Bi7O5F11 (space group C2) by BLYP => computed min. direct gap 3.87 eV [experiment: band gap = 4.05 eV (UV-vis diffuse reflectance)]
Ti3O5(OH)2 (space group C2/m) by HSE06 => computed min. direct gap 4.96 eV [experiment: Ti3O5(OH)2 (layered trititanate, C2/m): band gap = 3.65 eV (nanostructure, UV-vis diffuse reflectance)]
NaYbS2 (space group R-3m) by PBE0 => computed min. direct gap 3.02 eV
AgNbO3 (space group Pbcm) by r2SCAN+D3 => computed min. direct gap 2.06 eV [experiment: band gap = 2.8 eV (polycrystal, UV-vis absorption)]
bytízite (Cu3SbSe3), using the r²SCAN-relaxed structure by r2SCAN0 => computed min. direct gap 2.34 eV
Bi2Ge3O9 (space group P63/m, no. 176) by SCAN => computed min. direct gap 3.43 eV
RbPSe6 (space group Pca21, no. 29) by HSE06 => computed min. direct gap 2.84 eV
Fe2Ge3 (space group P-4c2, no. 116) by BLYP => computed min. direct gap 0.31 eV
Sr(NO3)2 (space group Pa-3) by r2SCAN0 => computed min. direct gap 7.19 eV
VAg2I3O11 (space group Pbca, no. 61) by PBE0 => computed min. direct gap 3.48 eV
Hg3Cs2I8 (space group Cm, no. 8) by HSE06+D3 (remark: it relaxed far from the starting structure) => computed min. direct gap 2.63 eV
Rb3Sb2Br9 (space group P-3m1, no. 164), structure from r2SCAN with the rVV10 vdW correction by HLE17 => computed min. direct gap 2.33 eV [experiment: optical gap = 2.48 eV]
SnAu2K2S4 (space group P-1, no. 2) by HSE06 (remark: it relaxed far from the starting structure) => computed min. direct gap 3.38 eV
Li6Rb5B11O22 (space group C2, no. 5), using the r²SCAN-relaxed structure by G0W0 from r2SCAN, plus r2SCAN's shift by spin-orbit coupling => computed min. direct gap 7.93 eV
calciotantite (Ta4CaO11) by BLYP => computed min. direct gap 3.58 eV [experiment: band gap = 4.5 eV (optical transmission)]
RDP (RbH2PO4) (space group I-42d, no. 122) by r2SCANh => computed min. direct gap 7.12 eV